Calculated properties

formula  space group  functional  result  expt.
KZn4(BO3)3  P2/c  r2SCAN0  unit-cell parameter a 6.867 Å; lattice parameter b 4.970 Å; unit cell dimension c 12.516 Å; unit-cell angle β 92.98 degrees  -
danburite (CaSi2B2O8)  -  DFT (LDA)  unit-cell parameter a 7.939 Å; lattice parameter b 7.652 Å; unit cell dimension c 8.674 Å  a = 8.038, b = 8.752, c = 7.73 Å (danburite (orthorhombic Pnam), 300 K, Pnam setting, X-ray diffraction, on the paper's own axes)